Calculated properties

BEEF-vdW predicts that rhombohedral RbTi2(PO4)3 (R-3c) has a ΔEf of -2.55 eV per atom.

In experiments on CdGa2S4 (I-4), the smallest direct gap is 3.25 eV (thiogallate, 300 K, forbidden transition, optical). r2SCANh gives defect chalcopyrite CdGa2S4 (I-4) (on the r2SCAN structure) a calculated smallest direct band-gap energy Eg,dir of 3.34 eV.

In experiments on P4O10 (R3c), the volume is 14.59 Å³/atom (diffraction). r2SCAN+D3 predicts that H-form P4O10 has an atomic volume of 13.8 Å³/atom.

In experiments on Ag2MoI4O14 (C2/c), the volume is 14.80 Å³/atom (293 K, diffraction). vdW-DF3-opt2 gives Ag2MoI4O14 (C2/c) an atomic volume of 14.3 Å³/atom.

PBE0 predicts that cubic GdPd3 (Pm-3m) has a spin moment per Gd atom of 7.03 μB.

Measurements on K3Mo10O30 (C2/m) find a volume of 14.08 Å³/atom (diffraction). PBE+U gives K3Mo10O30 (C2/m) an atomic volume of 15.1 Å³/atom.

As measured, SrClF (P4/nmm) has a bulk modulus of 61 GPa. optB86b-vdW predicts that PbFCl-type SrClF has a K0 of 55 GPa.

optB86b-vdW gives spinel CdFe2O4 (remark: in its own antiferromagnetic order) a total magnetic moment per atom of 0.00 Bohr magnetons per atom.

When Se (P3221) is measured, the refractive index is 2.78 (trigonal, at 10000 nm, in the basal plane, 300 K, constant from 9 to 23 um) and the size of the birefringence is 1.04 (trigonal). RPBE gives trigonal Se (remark: it relaxed far from the starting structure; of the electrons alone, at long wavelengths) a refractive index of 1.90 and a birefringence δ of 1.02.

In experiments on EuTe (Fm-3m), the formation enthalpy is -389.9 kJ/mol, or -2.021 eV/atom (rock-salt, 298 K). r2SCAN predicts that rock-salt EuTe (Fm-3m) has a ΔEf of -1.97 eV per atom.

HSE06 predicts that monoclinic Ca4GdO(BO3)3 (Cm) has a calculated electronic band gap of 6.12 eV.

Experimentally, K2Ca(CO3)2 (R-3m) has a bulk modulus of 46.9 GPa (single crystal, 295 K, single-crystal and powder synchrotron XRD in a diamond anvil cell). r2SCANh predicts that K2Ca(CO3)2 (R-3m) has a K0 of 53 GPa.

In experiments on CrPt3 (Pm-3m), the saturation moment per atom is 0.545 μB (Cu3Au type, 0 K, ordered state). BLYP gives L12 CrPt3 (Pm-3m) a total magnetic moment per atom of 0.69 Bohr magnetons per atom.

In experiments on ZrSnS3 (Pnma), a = 9.188, b = 3.717, c = 13.839 Å (295 K, diffraction, on the paper's own axes). PBE predicts that orthorhombic ZrSnS3 (Pnma) has a unit-cell parameter a of 9.583 angstrom, a lattice constant b of 3.751 angstrom and a c of 14.179 angstrom.

Measurements on BaGa2Ge2O8 (P21/c) find a static permittivity of 7 (P21/a, ceramic, at ~13 GHz, 98% dense). BLYP gives monoclinic BaGa2Ge2O8 (P21/c) an εs of 8.1.

rev-vdW-DF2 predicts that Ca4LaO(BO3)3 (Cm) has a calculated electronic band gap of 4.35 eV.

vdW-DF-cx gives defect chalcopyrite ZnGa2S4 a ΔEf of -0.77 eV per atom.

Experiment gives Fe4N (Pm-3m) an ordered moment of 2 μB (for Fe, face-centre site next to N, approximate). revPBE gives antiperovskite Fe4N a spin moment per Fe atom of 3.01 μB.

Experiment gives CsBr (Pm-3m) a C44 of 9.99 GPa (single crystal, 4.2 K). r2SCAN0 predicts that B2 CsBr has an elastic stiffness c33 of 31.3 GPa, an elastic stiffness c44 of 8.3 GPa and an elastic stiffness c66 of 8.3 GPa.

revPBE+D3 gives SrMgSnSe4 (Fdd2) a ΔEf of -1.10 eV per atom.

As measured, KBO2 (R-3c) has a formation enthalpy of -994.96 kJ/mol (298 K). r2SCAN+D3 predicts that rhombohedral KBO2 (R-3c) has a ΔEf of -2.50 eV per atom.

In experiments on SbSI (Pnma), a = 8.49, b = 4.16, c = 10.1 Å (diffraction, on the paper's own axes). HSE06 predicts that paraelectric SbSI (Pnma) has a unit-cell parameter a of 9.005 angstrom, a lattice constant b of 4.085 angstrom and a c of 10.503 angstrom.

In the lab, Cr3Si (Pm-3n) shows a volume of 11.81 Å³/atom (diffraction). r2SCAN+D4 predicts that A15 Cr3Si has an atomic volume of 11.3 Å³/atom.

rVV10 predicts that MAX-phase V2GeC has an elastic stiffness c33 of 268 GPa, an elastic stiffness c44 of 134 GPa and an elastic stiffness c66 of 81.6 GPa.

Experiment gives LaS (Fm-3m) a bulk modulus of 83 GPa (fcc). HSE06+D3 predicts that rocksalt LaS (Fm-3m) has a K0 of 97 GPa.

As measured, ZnS (P63mc) has a volume of 19.81 Å³/atom (diffraction). optB86b-vdW gives wurtzite ZnS (P63mc) an atomic volume of 19.7 Å³/atom.

RPBE gives pyrite-type ZnS2 a ΔEf of -0.28 eV per atom.

In the lab, CaFeSi2O6 (C2/c) shows a shear modulus of 61 GPa (hedenbergite, single crystal, 298 K, isotropic aggregate value). HSEsol gives hedenbergite (CaFeSi2O6) a G (polycrystalline average) of 54.6 GPa, a polycrystalline Young's modulus E of 142 GPa, a polycrystalline Poisson's ratio ν of 0.301, an elastic stiffness c11 of 217 GPa, an elastic stiffness c12 of 90.4 GPa and an elastic stiffness c13 of 70.2 GPa.

In experiments on Y3Ga5O12 (Ia-3d), a = 12.273 Å. PBE0 predicts that cubic Y3Ga5O12 (Ia-3d) has a unit-cell parameter a of 12.274 angstrom.

As measured, PbCl2 (Pnma) has a = 7.608, b = 4.525, c = 9.03 Å (on the paper's own axes). PBE0 gives orthorhombic PbCl2 a unit-cell parameter a of 7.750 angstrom, a lattice constant b of 4.556 angstrom and a c of 9.363 angstrom.

optB86b-vdW predicts that alpha-MnSO4 has a calculated smallest direct band-gap energy Eg,dir of 2.39 eV.

vdW-DF2 gives orthorhombic KCN (Pmmn) (remark: in the model cell's axes, which needn't be the real crystal's) an elastic stiffness c11 of 29.4 GPa, an elastic stiffness c12 of 3.6 GPa, an elastic stiffness c13 of 21.8 GPa, an elastic stiffness c33 of 43.0 GPa, an elastic stiffness c44 of 1.8 GPa and an elastic stiffness c66 of 4.4 GPa.